First-principles data

| compound | symmetry | system | functional | remark | result | observed |
|---|---|---|---|---|---|---|
| barium strontium titanium oxide Ba₂SrTi₃O₉ | Cmmm, orthorhombic | pressure: 10 GPa | DFT-PBE | doubtful | harmonic average of the effective mass of holes over crystal directions 1.091 m₀ | - |
| Al3In | Pm-3m | +0.75% biaxial strain in the (111) plane | MACE-MPA-0 (machine-learned potential) | - | volume 19.0 Å3/atom | - |
| Hf3ZrO8 | P-4m2 | +0.8% biaxial strain in the (110) plane | DFT (LDA) | - | out-of-plane strain normal to (110) -0.332 % | - |
| hexagonal gallium nitride | - | - | DFT-PBEsol | - | volume 11.4 Å3/atom | volume 11.52 Å³/atom (diffraction) |